First-principles data

Ge8S3SeTe4 in R-3m by hybrid DFT (HSE06) -> effective mass of electrons 0.09 m_e
orthorhombic K<sub>3</sub>AgO<sub>2</sub> in Ibam, orthorhombic by vdW-DF-cx -> atomic volume 20.4 A^3/atom [measured: K3AgO2 (P212121): volume 21.24 Å³/atom (diffraction)]